Calculated properties

We ran PBEsol+SOC on Co₃NiPd₂Pt₂ in P4̄m2 and found that its N(E) within ~0.2 eV of EF is 1.345 states/eV per atom, its largest on-site spin moment is 1.915 Bohr magnetons and its highest atom-resolved orbital moment mL in absolute value is 0.112 Bohr magnetons.

When CdIn2S4 in R3m is calculated with TM (remark: doubtful: it includes the strain energy of another functional's geometry), the E_f is -0.57 eV/atom.

We ran AK13 on OI-hafnium oxide (shear strain of +4.5% between the [001] and [010] directions) and found that its calculated min. direct gap is 5.266 eV. In experiments on unstrained HfO2 (phase not stated), the smallest direct gap is 5.9 eV.

We ran SCAN on L12 Co₃Nb in Pm3̄m and found that its calculated energy gap is 0.00 eV.

We ran PET-OMat-S (machine-learned potential) on Ag₂AlCa₃ in P4/mmm and found that its mean atomic volume is 25.8 A^3/atom.

When L12 Ga₃Lu is calculated with r2SCAN+SOC, the N(E) within ~0.4 eV of EF is 0.352 states/eV per atom.

We ran vdW-DF-C09 on Bi2GeN2O2 in P-3m1 and found that its orientationally averaged effective hole mass (harmonic average) is 0.975 m0.

When iridium trifluoride in R3̄c is calculated with PBEsol, the softest optical mode frequency at q = 0 (negative if unstable) is 161.9 cm^-1.

We ran r2SCAN on Cs₂La₂OSe₃ in P3m1 (remark: doubtful: the cell is unstable against strain in DFT) and found that its elastic stiffness constant C11 is -173.8 GPa, its elastic stiffness constant C12 is 273.3 GPa, its elastic stiffness constant C13 is 21.11 GPa, its elastic stiffness constant C33 is 68.25 GPa and its elastic stiffness constant C44 is 14.03 GPa.

We ran PBEsol on AlNaSe₄Ti in I4̄ and found that its arithmetic mean of the Voigt and Reuss shear moduli is 4.35 GPa, its VRH Young's modulus is 11.92 GPa, its elastic stiffness constant C11 is 27.78 GPa, its elastic stiffness constant C12 is 11.29 GPa and its elastic stiffness constant C13 is 12.74 GPa.

When TlY₃ in Pm3̄m is calculated with PBEsol, the mean atomic volume is 27.4 A^3/atom.

We ran PET-MAD-S 1.6 (machine-learned potential) on Li2AuTaSe2S2 in Fmm2 and found that its arithmetic mean of the Voigt and Reuss shear moduli is 11.25 GPa, its VRH Young's modulus is 30.51 GPa, its Poisson's ratio νH in the Hill approximation is 0.356, its polycrystalline longitudinal sound velocity is 3.044 km/s, its isotropic aggregate VS is 1.439 km/s and its Debye temperature (elastic) is 168.4 K.

When cadmium sulfide in R3m (pressurized to 6 GPa) is calculated with r2SCAN+SOC, the orientationally averaged effective hole mass (harmonic average) is 0.419 m0. In the lab, CdS (wurtzite, zincblende) at ambient pressure shows a hole mass of 0.8 m_e (300 K).

We ran LDA on Ir₂O₈TiW in Cmm2 and found that its E_f is -2.23 eV/atom.

When AlB₄N₅ in I4̄m2 (under biaxial strain of -1.5% in the (100) plane, other dimensions fixed) is calculated with r2SCAN, the calculated energy gap is 3.83 eV.

When Mn3Cr5Fe3Si5 in R3m is calculated with r2SCAN (remark: doubtful), the net spin moment is 1.05 μB/atom.

We ran PBEsol on TiPdGe in Pnma (+1% uniaxial strain along [001]) and found that its mean atomic volume is 15.2 A^3/atom. Experimentally, unstrained TiPdGe (P-62m) has a volume of 15.52 Å³/atom (293 K, diffraction).

When C₂₀H₁₂N₄NiS₈ in P1̄ (pressurized to 3 GPa) is calculated with HISS, the largest on-site spin moment is 0.168 Bohr magnetons.

We ran SevenNet-0 (machine-learned potential) on chromium(III) telluride in R3̄ and found that its elastic stiffness constant C44 is 24.61 GPa, its Poisson's ratio νH in the Hill approximation is 0.271, its polycrystalline longitudinal sound velocity is 3.153 km/s, its isotropic aggregate VS is 1.766 km/s and its Debye temperature (elastic) is 199.6 K.

When Al₄As₁₀Ga₂InSc₃ in C2 is calculated with HSE06, the average As-site bond length (4 nearest neighbors) is 2.534 Å.

We ran SevenNet-0 (machine-learned potential) on CoIr₂Nb in P4/mmm and found that its arithmetic mean of the Voigt and Reuss shear moduli is 66.13 GPa, its VRH Young's modulus is 183.6 GPa, its elastic stiffness constant C11 is 331.0 GPa, its elastic stiffness constant C12 is 219.1 GPa, its elastic stiffness constant C13 is 244.7 GPa and its elastic stiffness constant C33 is 410.0 GPa.

We ran HSE06 on AlCr₃N₂ in P6₃/mmc and found that its calculated energy gap is 0.00 eV.

We ran HSE06 on C49-titanium disilicide and found that its mean atomic volume is 14.0 A^3/atom. In the lab, TiSi2 (Fddd) shows a volume of 14.14 Å³/atom (diffraction).

We ran r2SCAN on ordered In₀.₂Ga₀.₈N in Cm and found that its mean atomic volume is 12.2 A^3/atom.

We ran r2SCAN on As₃B₂Ga in P6₃mc (-1% equibiaxial strain in (0001)) and found that its mean atomic volume is 16.2 A^3/atom.

When PdSb₃Sc₂ in P4̄m2 (under biaxial strain of +1.5% in the (001) plane, other dimensions fixed) is calculated with HSEsol, the calculated energy gap is 0.00 eV.

We ran r2SCAN on IrNi₃Si₄Zr₂ in P4̄m2 (+1% equibiaxial strain in (001)) and found that its mean atomic volume is 14.1 A^3/atom.

When CrNi₂Rh in F222 (+1.2% equibiaxial strain in (001)) is calculated with r2SCAN (remark: doubtful), the mean atomic volume is 12.1 A^3/atom.

When ordered Cd₀.₅Hg₀.₂₅Zn₀.₂₅S in P1 is calculated with Stillinger-Weber (force field), the isotropic aggregate VS is 2.441 km/s and the Debye temperature (elastic) is 282.6 K.

When GaIn₂N₆Sc₃ in Pm is calculated with PET-OMAD-S (machine-learned potential), the B0 is 188 GPa.

We ran PBEsol on C₄MoTi₂Zr in C2/m and found that its B0 is 280 GPa.

When Cl₆Cu₂Mg in C2/m is calculated with r2SCAN+rVV10, the density ρ is 3.206 g cm⁻³, the average nearest-neighbor distance is 2.312 Å, the a-axis lattice constant is 14.78 Å, the lattice constant b is 3.649 Å, the c is 7.226 Å and the β angle of the conventional unit cell is 104.6 °.